At the HSE level, BaAg2HgF6 (Cmmm) shows a computed min. direct gap of 2.12 eV and a computed band gap including spin-orbit coupling of 2.07 eV.
At the HSE level, CsRuS2 (C2/c) shows a computed min. direct gap of 1.29 eV and a computed band gap including spin-orbit coupling of 1.14 eV.
According to r²SCAN, clinopyroxene magnesium metagermanate has a computed min. direct gap of 3.59 eV. When MgGeO3 (Pbca) is measured, the optical gap is 5.68 eV (polycrystal, 295 K, diffuse reflectance).
At the HSE level, TlAg2AlTe4 (I-4) shows a computed min. direct gap of 0.91 eV.
According to HSE, BaCu2Te2 (Pnma) has a computed min. direct gap of 1.23 eV.
According to HSE, chalcopyrite copper gallium sulfide (I-42d) has a computed min. direct gap of 2.14 eV. In the lab, it shows a band gap of 2.5 eV (chalcopyrite).
At the HSE level, Y3InTe6 (Pnnm) shows a computed min. direct gap of 0.80 eV and a computed band gap including spin-orbit coupling of 0.72 eV.
At the HSE level, PbGe2I6 (R-3m) shows a computed min. direct gap of 2.54 eV.